The (001) surface plane of AuBi4Pd (No. 14) (10.2 Å film) was studied in vdW-DF2, where its calculated band gap equals 0.00 eV.
Within HSE06 hybrid DFT, the (100) surface plane of CrW8 (No. 139) (9.4 Å film) (remark: doubtful: it includes the strain energy of another functional's geometry) is found to have a surface energy of 4.38 J/m2.
Within Stillinger-Weber (force field), cadmium selenide (CdSe) (No. 136) is found to have a volume of 30.1 Å³/atom. In experiments on CdSe (P63mc), the volume is 28.05 Å³/atom (diffraction).
Within r2SCAN meta-GGA, Hf(V) in Ag2O6PV (No. 12) (1 in 4) is found to have a net spin moment of the cell of 0.999 μB and a largest spin moment on one atom of 0.340 μB.
sodalite-type Al6Cd4O12Te was studied in DFT (PBEsol), where its calculated widest gap near the Fermi level equals 2.584 eV and its calculated gap between filled and empty levels equals 2.584 eV.
Ti substituting for V in VMnCoSi (F-43m) (1 in 8) was studied in BEEF-vdW, where its density of states within about 0.4 eV of the Fermi level equals 0.756 states/eV per atom, its spin polarisation near the Fermi level equals 52.88 %, its net spin moment of the cell equals 6.741 μB and its largest spin moment on one atom equals 0.794 μB.
Within r2SCAN meta-GGA, the (010) surface of CaMgNi2In4 (Amm2) (6.3 Å film) is found to have a surface energy of 1.04 J/m2.
Within DFT (PBEsol), a neutral Ba interstitial in Ba2CuGa7 (P4mm) (30-atom cell, from the pure elements) (remark: doubtful) is found to have a formation energy of 3.85 eV.
Within r2SCAN meta-GGA, GaPt2Si (No. 11) is found to have a density of states within about 0.4 eV of the Fermi level of 0.216 states/eV per atom.
AsHgP (No. 156) was studied in rVV10 (remark: doubtful: the average over energy may be far from the value at the Fermi level itself, and can even change the other way), where its density of states within about 0.4 eV of the Fermi level equals 0.052 states/eV per atom.
Within PET-OMat-S (machine-learned potential), Ag5Cu4 (P31m) is found to have a bulk modulus of 104 GPa.
Within r2SCAN meta-GGA, Co2HfZnZr (No. 44) is found to have a calculated band gap of 0.00 eV.